{"compound": "CsCaAt3", "space_group": "Cmcm", "system": "I dopant on an At site (4-fold site), with 16.7% iodine", "method": "r2SCAN", "lattice constant a [Å]": 4.782, "lattice constant b [Å]": 16.31, "lattice constant c [Å]": 12.28, "⟨dNN⟩ (dopant site, 2-fold coordination) [Å]": 3.140, "change in average atomic volume [%]": -0.993}
{"compound": "MgHgTe2", "space_group": "Pmn21", "method": "PBEsol", "lattice constant a [Å]": 4.604, "lattice constant b [Å]": 9.136, "lattice constant c [Å]": 6.463, "mass per unit volume [g/cm³]": 5.864, "average nearest-neighbor distance [Å]": 2.796, "mean separation ⟨d⟩ between mercury and its 4 closest neighbors [Å]": 2.822}
{"compound": "Y8Ru", "space_group": "P-62m", "method": "r2SCAN", "lattice constant a [Å]": 9.080, "lattice constant c [Å]": 3.784}
{"compound": "La6AgGa", "space_group": "C2/m", "system": "Pt dopant on an Ag site, 1 out of 4", "method": "PBEsol", "lattice constant a [Å]": 7.474, "lattice constant b [Å]": 7.512, "lattice constant c [Å]": 9.230, "⟨dNN⟩ (dopant site, 8-fold coordination) [Å]": 3.087, "change in average atomic volume [%]": -0.719}
{"compound": "Ga5Al2N7", "space_group": "Imm2", "method": "r2SCAN", "lattice constant a [Å]": 3.154, "lattice constant b [Å]": 22.09, "lattice constant c [Å]": 4.460}
{"compound": "Mn4IrCoSi2", "space_group": "P-4m2", "system": "Fe dopant on an Ir site, 1 out of 4", "method": "PBEsol", "lattice constant a [Å]": 3.981, "lattice constant c [Å]": 5.631, "⟨dNN⟩ (dopant site, 8-fold coordination) [Å]": 2.398, "change in average atomic volume [%]": -1.501}
{"compound": "HfRhNi2", "space_group": "P4/mmm", "system": "Mn dopant on a Rh site, 1 out of 8", "method": "r2SCAN", "lattice constant a [Å]": 3.773, "lattice constant c [Å]": 3.795, "⟨dNN⟩ (dopant site, 12-fold coordination) [Å]": 2.668, "change in average atomic volume [%]": 0.070}
{"compound": "B2 RuAl", "method": "r2SCAN", "lattice constant a [Å]": 2.983, "measured": "a = 2.992 Å (quoted from Fleischer et al.)"}
{"compound": "ordered AlP0.6As0.4", "space_group": "C2", "method": "HSE06", "lattice constant a [Å]": 12.42, "lattice constant b [Å]": 5.557, "lattice constant c [Å]": 8.783}
{"compound": "ZrPd2", "space_group": "I4/mmm", "method": "r2SCAN", "lattice constant a [Å]": 3.445, "lattice constant c [Å]": 8.683, "measured": "a = 3.41 Å (MoSi2 type)"}
{"compound": "Cs2GeSe4", "space_group": "C2/m", "method": "r2SCAN", "lattice constant a [Å]": 15.49, "lattice constant b [Å]": 7.744, "lattice constant c [Å]": 10.26}
{"compound": "Nb3MoCo8", "space_group": "Cm", "method": "PBEsol", "lattice constant a [Å]": 8.111, "lattice constant b [Å]": 4.681, "lattice constant c [Å]": 8.115}
{"compound": "Sr2Cu", "space_group": "Pnma", "system": "La dopant on a Sr site (site 1 of 2), 1 out of 16", "method": "r2SCAN", "lattice constant a [Å]": 6.906, "lattice constant b [Å]": 4.315, "lattice constant c [Å]": 15.43, "⟨dNN⟩ (dopant site, 3-fold coordination) [Å]": 2.947, "change in average atomic volume [%]": -1.504}
{"compound": "RbTlS5", "space_group": "Cm", "method": "HSE06", "lattice constant a [Å]": 11.01, "lattice constant b [Å]": 8.990, "lattice constant c [Å]": 4.690}
{"compound": "RbTlI2", "space_group": "R-3m", "system": "Cd dopant on a Tl site, 1 out of 7", "method": "HSE06", "lattice constant a [Å]": 5.129, "lattice constant c [Å]": 25.10, "⟨dNN⟩ (dopant site, 6-fold coordination) [Å]": 3.446, "change in average atomic volume [%]": -1.282}
{"compound": "BaCuSi", "space_group": "P-6m2", "method": "r2SCAN", "lattice constant a [Å]": 4.157, "lattice constant c [Å]": 5.034}
{"compound": "Pt12InSn3", "space_group": "P4/mmm", "system": "Pd dopant on a Pt site (site 1 of 5), 1 out of 24", "method": "r2SCAN", "lattice constant a [Å]": 4.020, "lattice constant c [Å]": 16.09, "⟨dNN⟩ (dopant site, 12-fold coordination) [Å]": 2.846, "change in average atomic volume [%]": -0.053}
{"compound": "AgCu3", "space_group": "R-3m", "method": "r2SCAN", "lattice constant a [Å]": 2.670, "lattice constant c [Å]": 50.85, "mass per unit volume [g/cm³]": 9.472, "average nearest-neighbor distance [Å]": 2.546, "smallest interatomic separation [Å]": 2.504}
{"compound": "alpha-V2O5", "space_group": "Pmmn", "system": "H substituting for O (1-fold site), 5% H", "method": "r2SCAN", "lattice constant a [Å]": 3.558}
{"compound": "La6Al2NO", "space_group": "Fm-3m", "system": "Pb dopant on an Al site, 1 out of 8", "method": "r2SCAN", "lattice constant a [Å]": 10.14, "⟨dNN⟩ (dopant site, 12-fold coordination) [Å]": 3.619, "change in average atomic volume [%]": 0.262}
{"compound": "Ti5VC2N4", "space_group": "Cm", "system": "Hf dopant on a Ti site (site 4 of 5), 1 out of 15", "method": "r2SCAN", "lattice constant a [Å]": 10.00, "lattice constant b [Å]": 3.013, "lattice constant c [Å]": 8.529, "⟨dNN⟩ (dopant site, 6-fold coordination) [Å]": 2.160, "change in average atomic volume [%]": 1.635}
{"compound": "NiTeO", "space_group": "P4/nmm", "system": "N dopant on an O site, with 25% nitrogen", "method": "r2SCAN", "lattice constant a [Å]": 3.709, "lattice constant c [Å]": 7.761, "⟨dNN⟩ (dopant site, 4-fold coordination) [Å]": 1.854, "change in average atomic volume [%]": -0.539}
{"compound": "Ga2Al3As2Sb3", "space_group": "R3m", "system": "Sn substituting for Al (next to 3 As and 1 Sb), 1 in 12", "method": "r2SCAN", "lattice constant a [Å]": 4.257, "lattice constant c [Å]": 51.76, "⟨dNN⟩ (dopant site, 4-fold coordination) [Å]": 2.760, "change in average atomic volume [%]": 1.607}
{"compound": "LaAu2GaSi", "space_group": "P4/nmm", "method": "r2SCAN", "lattice constant a [Å]": 4.371, "lattice constant c [Å]": 10.56, "mass per unit volume [g/cm³]": 10.38, "average nearest-neighbor distance [Å]": 2.682, "smallest interatomic separation [Å]": 2.444}
{"compound": "Cd4Zn4S3Se5", "space_group": "P3m1", "system": "Mg dopant on a Zn site (site 2 of 4), 1 out of 12", "method": "r2SCAN", "lattice constant a [Å]": 4.096, "lattice constant c [Å]": 27.10, "⟨dNN⟩ (dopant site, 4-fold coordination) [Å]": 2.572, "change in average atomic volume [%]": 0.648}
{"compound": "LaCu2P2", "system": "slab model of the (10-11) surface, around 12 Å in thickness, indices relative to the ordered structure's axes", "method": "PBEsol", "lattice constant a [Å]": 3.930, "lattice constant b [Å]": 14.95, "average nearest-neighbor distance [Å]": 2.419, "z_max − z_min of the atomic positions [Å]": 9.553}
{"compound": "SnGe6Se5Te2", "space_group": "Imm2", "method": "r2SCAN", "lattice constant a [Å]": 3.995, "lattice constant b [Å]": 5.828, "lattice constant c [Å]": 30.63, "mass per unit volume [g/cm³]": 5.610, "average nearest-neighbor distance [Å]": 2.676, "mean separation ⟨d⟩ between selenium and its 6 closest neighbors [Å]": 2.947}
{"compound": "ilmenite-type CuVO3", "space_group": "R-3", "method": "r2SCAN", "lattice constant a [Å]": 4.928, "lattice constant c [Å]": 14.06}
{"compound": "MgPd3In3", "space_group": "R-3m", "method": "r2SCAN", "lattice constant a [Å]": 9.114, "lattice constant c [Å]": 5.554}
{"compound": "TiPtS2Se2", "space_group": "Pm", "system": "I dopant on a Se site (next to 1 Pt and 2 Ti), 1 out of 8", "method": "r2SCAN+rVV10", "lattice constant a [Å]": 5.929, "lattice constant b [Å]": 3.575, "lattice constant c [Å]": 5.965, "⟨dNN⟩ (dopant site, 3-fold coordination) [Å]": 2.950, "change in average atomic volume [%]": 2.258}
{"compound": "Pu5Os3", "space_group": "C2/c", "system": "Hf dopant on a Pu site (6-fold site), 1 out of 20", "method": "PBEsol", "lattice constant a [Å]": 12.00, "lattice constant b [Å]": 10.59, "lattice constant c [Å]": 5.751, "⟨dNN⟩ (dopant site, 6-fold coordination) [Å]": 2.815, "change in average atomic volume [%]": 0.101}
{"compound": "Ti6Co5Ir", "space_group": "Immm", "method": "PBEsol", "lattice constant a [Å]": 4.207, "lattice constant b [Å]": 5.935, "lattice constant c [Å]": 12.60, "mass per unit volume [g/cm³]": 8.169, "average nearest-neighbor distance [Å]": 2.548, "mean separation ⟨d⟩ between titanium and its 14 closest neighbors [Å]": 2.744}